DFT results

compound & symmetry & case & functional & remark & result & measured \\
\hline
C6H4F4Br2N2 & P-1 & - & RS-DDH & - & calculated band gap 6.79 eV & - \\
CO2 & Pbcn & (100) in-plane biaxial strain of -1.5% & rVV10 & without LO-TO splitting & top optical phonon 2311 cm⁻¹ & CO2 (alpha-CO2 (cubic), Pa-3): highest zone-centre phonon 2344 cm⁻¹ (film, 65 K, infrared transmission spectroscopy) \\